| formula | space group | system | functional | result | observed |
|---|---|---|---|---|---|
| rhombohedral perovskite LaAlO₃ | - | - | DFT-PBEsol | formation energy from the elements -3.4 eV/atom | formation enthalpy = -3588 kJ/mol for La2Al2O6, or -3.7185 eV/atom (298 K) |
| CaIrO₃ | Cmcm, no. 63 | - | DFT-PBEsol | N(E) within ~0.4 eV of E_F 0.521 states/eV per atom; spin polarisation near the Fermi level -8.72 %; largest on-site spin moment 0.250 Bohr magnetons | - |
| Cd₂Zn₂S₃Se | P3m1, no. 156 | nitrogen dopant on a sulfur site (site 2 of 3), substituted fraction x = 1/12 | DFT-r2SCAN | energy of substitution 3.7 eV | - |
| zinc-blende SnC | - | (110) surface plane, 7.1 Å slab, dangling bonds saturated with H | WC | calculated smallest direct gap 2.228 eV | - |
| Bi₂Sb₂SeTe₅ | Cm, no. 8 | (010) surface plane, t_film = 4.3 Å | PET-OMAD-S (machine-learned potential) | γ_surf 0.3 J m-2 | - |
| ordered Hf₀.₅Ti₀.₅Ga₂ | I-4m2, no. 119 | silicon dopant on a gallium site (next to 6 Ga, 2 Hf and 4 Ti), substituted fraction x = 1/16 | DFT-PBEsol | energy of substitution 0.2 eV | - |
| MgCd₂ZnCo₂O₆ | Cm, no. 8 | - | DFT-PBEsol | magnetic moment 0.5 μB/atom | - |
| wurtzite AlN | - | (10-10) surface plane, t_film = 10.8 Å | DFT-PBEsol | ionization potential 5.7 eV | AlN (P63mc): ionisation energy = 9.5 eV (air-exposed epitaxial film, unchanged after sputter and anneal, synchrotron ARUPS) |
| WOs2Al | Fm-3m | Pb substituting for Al, 1 in 8 | DFT-PBE | lattice parameter along the a axis 6.208 Å; ⟨d_NN⟩ (dopant site, 8-fold coordination) 2.762 Å; relative change in volume per atom 2.290 % | - |
| ordered Ge₀.₅Si₂.₅N₄ | I-4, no. 82 | neutral nitrogen vacancy (next to 1 Ge and 2 Si), supercell of 28 atoms | revPBE | total spin moment per cell 1 Bohr magnetons; largest on-site spin moment 0.298 Bohr magnetons | - |
| SiO₂ | R32, no. 155 | - | DFT-PBE | formation energy from the elements -2.8 eV/atom | SiO2 (alpha, P3121): formation enthalpy = -910.94 kJ/mol (298 K) |
| TiHfCN | R3m, no. 160 | (11-20) surface plane, t_film = 7.8 Å | DFT-PBEsol | avg. NN distance r_NN 2.087 Å; z_max − z_min of the slab's atomic positions 6.272 Å; minimum distance between any two atoms 1.995 Å | - |
| Ta₂O₅ | Pmmn, no. 59 | (010) surface plane, t_film = 6.5 Å | DFT-PBE | electron affinity (EA) 3.5 eV | Ta2O5 (phase not stated): electron affinity = 3.3 eV |
| RhSi | - | (010) film, about 9 Å thick, with Ir for the outermost Rh | DFT-PBEsol | vacuum work function 4.8 eV | - |
| ordered Mg₀.₅Zn₀.₅O | P3m1, no. 156 | fluorine dopant on an oxygen site (next to 1 Mg and 3 Zn), with 16.7% fluorine | DFT-PBE | lattice parameter along the a axis 3.343 Å; unit-cell edge length c 5.356 Å; ⟨d_NN⟩ (dopant site, 4-fold coordination) 2.214 Å; relative change in volume per atom 5.845 % | - |
| CrAu7 | Fm-3m | neutral Au-on-Cr antisite, 32-atom cell | DFT-r2SCAN | N(E) within ~0.4 eV of E_F 0.296 states/eV per atom; spin polarisation near the Fermi level -2.46 %; total spin moment per cell 13.07 Bohr magnetons; largest on-site spin moment 3.832 Bohr magnetons | - |
| GaBP₂ | R3m, no. 160 | neutral boron vacancy, supercell of 28 atoms | rev-vdW-DF2 | calculated largest E_g near the Fermi energy 0.790 eV; calculated ε(lowest unoccupied) − ε(highest occupied) 0.000 eV | - |
| TaWMo₂Se₈ | Pmm2, no. 25 | - | GFN1-xTB (tight binding) | N(E) within ~0.4 eV of E_F 0.294 states/eV per atom | - |
| CuS | Cmcm, no. 63 | - | DFT (LDA) | cell volume per atom 16 Å3/atom | volume = 16.71 Å³/atom (8 K, diffraction) |
| VWCN | R3m, no. 160 | (11-20) surface plane, t_film = 7.5 Å | DFT-PBEsol | vacuum work function 4.3 eV | - |
| ordered In₀.₅Ga₀.₅P | P3m1, no. 156 | (11-20) surface plane, t_film = 4.0 Å | r2SCAN+D3(BJ) | electron affinity (EA) 3.7 eV | - |
| WMo₃S₂Se₆ | Cm, no. 8 | neutral molybdenum vacancy (site 1 of 3), relative to the pure elements, supercell of 24 atoms | r2SCAN+D3(BJ) | E_f 5.6 eV | - |
| TlInHf₂O₆ | Amm2, no. 38 | - | MACE-MPA-0 (machine-learned potential) | formation energy from the elements -2.5 eV/atom | - |
| ordered K₀.₂Na₀.₈Cl | Immm, no. 71 | neutral hydrogen interstitial, supercell of 30 atoms | DFT-PBEsol | calculated largest E_g near the Fermi energy 1.866 eV; calculated ε(lowest unoccupied) − ε(highest occupied) 1.866 eV | - |